First-principles data

compound	space group	method	remark	theoretical E_gap [eV]	experiment
O14S4Si	P21/c	DFT-r2SCAN	-	6.2	-
LaMgSi	I4/mmm	r2SCAN+rVV10	-	0.0	-
HoK2MoO8P	Ibca	DFT-r2SCAN	4f levels left out	4.3	-
Al13Rh4	C2/m	DFT-r2SCAN	-	0.0	-
Lu5Ge3	P63/mcm	DFT-r2SCAN	-	0.0	-
Ag9GaSe6	P213	DFT-HSE06	-	0.7	-
Ge16NiO56Y15	Cm	DFT-r2SCAN	-	0.5	-
PtSnZr	F-43m	DFT-HSE06	-	1.3	-
orthorhombic indium monosulfide	Pnnm	an optimally tuned hybrid with spin-orbit coupling	-	1.9	band gap 1.9 eV (single crystal, 300 K, optical measurements)
CaGeI4	C2/m	G0W0 with spin-orbit coupling	-	3.5	-
DyAgTe2	P-421m	DFT-HSE06	4f levels left out	1.4	-
SrZnO2	P3121	DFT-HSE06	-	3.9	SrZnO2 (Pnma): band gap 3.95 eV (nanostructure, optical absorption edge)